DFT results

Sc5AgSe8 (F-43m) | PBEsol | volume: 24.6 Å³/atom
CrAl (P4/nmm) | r²SCAN | volume: 12.9 Å³/atom
Nb3B2 (P4/mbm) | r²SCAN | volume: 12.7 Å³/atom
Zr2SiGeO8 (I-4m2) | SCAN+rVV10 | volume: 11.3 Å³/atom
tetragonal SrZrO3 (I4/mcm) | PBEsol | volume: 13.7 Å³/atom; vs expt.: SrZrO3 (Pnma): volume = 13.79 Å³/atom (diffraction)
SrVO3 (P2_1/m) | r2SCAN+D3(BJ)-ATM | volume: 15.0 Å³/atom; vs expt.: SrVO3 (Pm-3m): volume = 11.32 Å³/atom (diffraction)
NiAgAl2 (Fm-3m) | LDA | volume: 13.4 Å³/atom
LiLaNiSn (F-43m) | BEEF-vdW | volume: 20.0 Å³/atom
PbSn2SSe2 (I4/mmm) | PET-OMat-S (machine-learned potential) | volume: 27.6 Å³/atom
CoNi2 (C2/c) | r²SCAN | volume: 10.6 Å³/atom
SrTi3O7 (P21/m) | r²SCAN | volume: 12.2 Å³/atom
CuBi3O6 (P2/m) | HSE06 | volume: 14.6 Å³/atom